compound & space group & method & atomic volume [Å^3/atom] & measured \\
\hline
Pb3W2Tc2O13 & P1, No. 1 & r2SCAN+U & 14 & - \\
lithium manganate(V) & Pmn2_1, No. 31 & r2SCAN+U & 10 & - \\
Fe2Hf5O13 & P2/m, No. 10 & DFT-PBE & 14 & - \\
NiCoSe2 & P-4m2, No. 115 & DFT-r2SCAN & 19 & - \\
zinc hexafluorozirconate & Fm-3m, No. 225 & DFT-r2SCAN & 16 & - \\
Li2BeO2 & C2/c & DFT-r2SCAN & 8 & - \\
Zr2TiZn & Fm-3m, No. 225 & DFT-PBE & 19 & - \\
Gd2MoO4N & C2/m, No. 12 & DFT-PBE & 14 & - \\
FeNbV2O8 & P2/m, No. 10 & r2SCAN+U & 11 & - \\
Fe2Cl7 & P-31m & r2SCAN+rVV10 & 27 & - \\
CsSrBrCl2 & Pnma, No. 62 & DFT-PBE & 37 & - \\
VTcBr6 & R-3, No. 148 & r2SCAN+U+rVV10 & 26 & - \\
Ba3Mn2Ni4As6 & I4/mmm, No. 139 & DFT-r2SCAN & 21 & - \\
Sc3AlO6 & Ia-3, No. 206 & r2SCANh & 11 & - \\
RbCaCoH6 & F-43m, No. 216 & DFT-r2SCAN & 12 & - \\
YCl3 & P63/m & r2SCAN+rVV10 & 24 & YCl3 (C2/m): volume 31.05 Å³/atom (diffraction) \\
Zr3Be5Zn & P-62m, No. 189 & DFT-PBEsol & 14 & - \\
defect chalcopyrite cadmium indium telluride & - & r2SCAN+rVV10 & 35 & volume 34.10 Å³/atom (diffraction) \\
strontium iodide & Pnma, No. 62 & vdW-DF3-opt2 & 42 & volume 42.38 Å³/atom (diffraction) \\
palladium pyrophosphate & C2/m, No. 12 & DFT-r2SCAN & 15 & - \\
manganochromite (manganese chromite) & - & r2SCAN+rVV10 & 11 & volume 10.72 Å³/atom (diffraction) \\
Ni2VAl & Fm-3m, No. 225 & DFT-r2SCAN & 12 & - \\
LiPb2NbO5 & P4mm, No. 99 & vdW-DF-cx & 15 & - \\
Tc3Al & Fm-3m, No. 225 & DFT-r2SCAN & 14 & - \\